Calculated properties

* RbAgGeF$_6$ in F$\bar{4}$3m, #216: HSE06 formation energy per atom -2.42 eV/atom
* Se$_{48}$S$_7$ in C2, #5: HSE06 net spin moment 0.00 μB per atom
* ErPt in Pnma, #62: r²SCAN average vacancy-set energy 1.96 eV
* rubidium tetrafluoroaluminate (RbAlF$_4$) in P4/mbm, #127: GW (G0W0@r2SCAN) calculated electronic band gap 12.42 eV
* Sc$_3$SiB$_6$ in Pmma, #51: r²SCAN compression modulus 177 GPa
* MnFeCo$_4$Si$_2$ in P4/mmm, #123: r²SCAN largest site-resolved magnetic moment 3.23 μ_B, saturation magnetisation μ_0M_s 1.47 T, magnitude of the spin polarisation of the Fermi-level density of states 100 %, min(E$_{non}$-FM) − E$_{FM}$ 135 meV per magnetic atom [experiment: Co2Fe0.5Mn0.5Si (alloy, Heusler, Fm-3m): saturation moment per atom = 1.38 μB (epitaxial film, SQUID magnetometry)]
* ZnBe$_2$S$_3$ in Cc, #9: r2SCAN, averaged at 300 K, over all directions avg. m$_h$* 0.75 m0
* Mg$_2$OTe in Pmmn, #59: r²SCAN ρ$_{calc}$ 4.54 g/cm^3, cohesive energy 4.00 eV/atom
* Ag7MgAl7TcF32 in P1, (001) surface: r²SCAN specific surface energy 0.41 J/m^2
* lead dioxide (PbO$_2$) in Pnma, #62: r²SCAN volume per atom 14.1 Å³/atom [experiment: PbO2 (P42/mnm): volume = 13.87 Å³/atom (diffraction)]
* HgZn$_3$S$_4$ in P$\bar{4}$3m, #215: r2SCAN+rVV10 rigidity modulus 27 GPa, elastic modulus (E) 72 GPa
* AuAl in P4/nmm, #129: r²SCAN formation energy per atom -0.38 eV/atom [experiment: AuAl (phase not stated): formation enthalpy = -77.4 kJ/mol (assumed ordered)]